compound & symmetry & case & functional & remark & calculated band gap [eV] & experimental value \\
\hline
BaOsAsO6 & P312, No. 149 & - & PBEsol+U & not the ground state & 0.00 & - \\
Fr2RbH3 & I4/mmm, No. 139 & (100)-plane biaxial strain: -1% & WC & - & 1.99 & - \\
MgAg2SnS4 & I-42m & on the lattice of MgAg2SnSe4 & r2SCAN & - & 0.84 & - \\
Hf2TaC3 & P-3m1, No. 164 & - & WC & - & 0.00 & - \\
3R-molybdenum(IV) selenide & - & uniaxial strain ∥ [1-100]: +1.5% & HSE06+D3 & - & 1.42 & MoSe2 (3-layer polytype, R3m): optical gap = 1.51 eV (nanostructure, 2 layers, photoluminescence) \\
Cs2Cd2SSe2 & C2/m, No. 12 & (100)-plane biaxial strain: +2% & r2SCAN & - & 1.80 & - \\
LaPt2Cu & Cmmm, No. 65 & - & HSE06 & - & 0.00 & - \\
AgIrS2 & P-3m1, No. 164 & lattice fixed to that of NaIrS2 & GAM & - & 0.60 & - \\
Nb4B2SnS & P-6m2, No. 187 & - & r2SCAN & - & 0.00 & - \\
WMo & Cmmm, No. 65 & - & SCAN+rVV10 & - & 0.00 & - \\
RbBTiO4 & F-43m, No. 216 & - & DD-r2SCANH & - & 7.33 & - \\
GeBi2Te4 & R-3m, No. 166 & - & TASK & - & 1.09 & band gap = 0.18 eV \\